Computed values

Task: estimate the r²SCAN+D3(BJ)-ATM result for Br_S (site 1 of 7) in ordered MoVS3.5Se0.5 [P1] (sublattice concentration 1/14).
Answer: substitution energy E_sub -0.14 eV

Task: estimate the HSE06 result for neutral Te_Cd (site 7 of 7) in ordered Cd0.875Zn0.125Se0.625Te0.375 [P3m1] (supercell size: 48 atoms).
Answer: average outward movement of the atoms coordinating the defect site 0.170 angstrom and largest atomic shift in the host crystal 0.272 angstrom

Q: What does rVV10 give for a 2D slab of MnPt3O8 [R-3m] (1L) (remark: not the ground state)?
A: The maximum site-projected spin moment is 2.807 μ_B.

Q: What does HSE06 give for a sheet of YGaI4 [C2/m] (3 layers)?
A: The computed band-gap energy is 1.92 eV.

Task: estimate the OFR2 result for the (10-11) face of Ni2AuSn2Sb2 [R-3m] (11.0 Å thick).
Answer: average DOS within approximately ±0.2 eV of the Fermi level 0.542 states/eV per atom

Task: estimate the optPBE-vdW result for Ga_Au in BaAu4Bi [F-43m] (sublattice concentration 1/16) (remark: doubtful: it includes the strain energy of another functional's geometry).
Answer: substitution energy E_sub -0.06 eV

Q: What does LDA give for the (10-10) face of Zr3Pt2AuAl3 [P-62m] (17.7 Å thick)?
A: The work function Φ is 3.44 eV.

Q: What does PBEsol give for K substituting for Ba (10-fold site) in BaIrO3 [C2/c] (1 in 6)?
A: The substitution energy E_sub is 2.87 eV.

Task: estimate the v2-sregTM result for Mg2ScPd [F-43m].
Answer: computed band-gap energy 0.00 eV

Task: estimate the r²SCAN+D3(BJ) result for P_Se (site 2 of 5) in ordered PtS0.2SeTe0.8 [P3m1] (sublattice concentration 1/15).
Answer: cell length a 3.841 angstrom, cell length c 25.85 angstrom, average distance from the dopant site to its 3 nearest neighbors 2.419 angstrom and ΔV/V (per-atom volumes) -0.371 %

Q: What does PBEsol give for neutral Va_Ga in Mg3Pd2AuGa3 [P-62m] (supercell size: 27 atoms)?
A: The average DOS within approximately ±0.4 eV of the Fermi level is 0.347 states/eV per atom.

Task: estimate the HISS result for MgCd3Zn2O6 [Pm].
Answer: computed largest energy gap near the Fermi level 2.442 eV and computed occupied-unoccupied gap 2.442 eV

Task: estimate the rMS-RPBEl result for the (111) face of RhIn2 [Fm-3m] (7.2 Å thick).
Answer: average DOS within approximately ±0.2 eV of the Fermi level 0.625 states/eV per atom

Q: What does MACE-MPA-0 (machine-learned potential) give for ordered Fe2CoSi0.25Ge0.75 [P-43m]?
A: The transverse wave speed c_T in a polycrystalline solid is 3.188 km s⁻¹ and the elastic-constant Debye temperature T_D is 469.1 K.

Task: estimate the rVV10 result for CaY2Au3 [P4/mmm] (remark: doubtful: it includes the strain energy of another functional's geometry).
Answer: formation energy -0.87 eV per atom

Q: What does LDA give for a (110) film of Rb2TeO2F4 (about 10 Å thick ({10-10} on the underlying hexagonal axes), with Tl for the outermost Rb)?
A: The EA is 3.85 eV.

Task: estimate the PBEsol result for the (10-10) face of AcOH [R-3m] (3.6 Å thick).
Answer: EA 2.02 eV

Task: estimate the PBEsol result for the (110) face of ordered Hf2.5Ti0.5Rh2 [P4/mmm] (9.2 Å thick).
Answer: E_surf 1.79 J m⁻²

Q: What does MACE-MPA-0 (machine-learned potential) give for neutral Va_Co (11-fold site) in Fe2Co3Pt [P-3m1] (36-atom host supercell, chemical potentials taken from the elemental phases)?
A: The E_form is 0.75 eV.

Q: What does HSE06 give for neutral Va_V in ZrVO4 [P2/c] (24-atom host supercell, chemical potentials taken from the elemental phases) (remark: doubtful: it includes the strain energy of another functional's geometry)?
A: The E_form is 11.40 eV.

Q: What does DD-r²SCANH give for Mo substituting for Mg in antifluorite Mg2Ge [Fm-3m] (1 in 32) (remark: doubtful: the k-mesh, or the interpolation on it, may be too coarse)?
A: The computed largest energy gap near the Fermi level is 0.210 eV, the computed occupied-unoccupied gap is 0.210 eV and the maximum site-projected spin moment is 1.958 μ_B.
Measurements on undoped Mg2Ge (Fm-3m) find a band gap of 0.74 eV (extrapolated to 0 K).

Q: What does r2SCAN give for In_Ti (site 1 of 2) in HfTi2SiC4 [P3m1] (sublattice concentration 1/8)?
A: The substitution energy E_sub is 3.95 eV.

Q: What does SG4 give for Ca_Mg (site 3 of 3) in Mg5Y3 [Cmmm] (sublattice concentration 1/20) (remark: doubtful: it includes the strain energy of another functional's geometry)?
A: The substitution energy E_sub is 0.77 eV.

Q: What does optPBE-vdW give for the (111) surface of TbB6 [Pm-3m] (9.4 Å film)?
A: The computed band-gap energy is 0.00 eV.